According to r2SCAN meta-GGA, a sulfur substitutional on oxygen (S$_\text{O}$) (site 1 of 3) in strontium tin oxide Sr$_2$SnO$_4$ (space group P4$_2$/ncm) (1 in 16) has a theoretical widest band gap in the vicinity of the Fermi level of 2.791 eV and a theoretical HOMO-LUMO gap of 2.791 eV. Measurements on undoped Sr2SnO4 (Cmce) find an optical gap of 4.6 eV (roughly, at an unstated temperature, by optical absorption).

According to SevenNet-l3i5 (machine-learned potential), LuCuCoAsP (space group C222$_1$) (remark: doubtful: it relaxed to a cell whose proportions differ from the given one's by over 8%) has an E$_{form}$ of -0.65 eV atom⁻¹.

At the DFT (PBEsol) level, a neutral W vacancy in TiNbWRu (space group Pmmm) (32-atom cell, from the pure elements) shows a defect formation enthalpy ΔH$_f$ of 1.99 eV.

At the HSE06 hybrid DFT level, Zr$_4$V$_8$W$_4$CN$_7$ (space group Fmm2) shows a density of states N(E) averaged over approximately E$_F$ ± 0.4 eV of 0.340 states/eV per atom.

At the DD-RSH-CAM level, a bromine substitutional on fluorine (Br$_\text{F}$) (site 2 of 6) in Ba$_2$TiOF$_6$ (space group Cc) (1 in 24) shows a theoretical widest band gap in the vicinity of the Fermi level of 7.206 eV and a theoretical HOMO-LUMO gap of 7.206 eV.

At the HSE06 hybrid DFT level, a niobium substitutional on tungsten (Nb$_\text{W}$) (site 1 of 3) in Ta$_3$W$_3$Mo intermetallic (space group Cm) (1 in 12) shows a substitutional energy of 0.01 eV.

According to r2SCAN meta-GGA, the (100) facet of NaAsS$_2$ (space group C2/c) (13.2 Å film) has an electron affinity χ of 3.52 eV.

At the AM05 level, the (110) facet of Au$_5$Cu$_3$ intermetallic (space group P4/mmm) (10.0 Å film) shows a density of states N(E) averaged over approximately E$_F$ ± 0.2 eV of 0.253 states/eV per atom.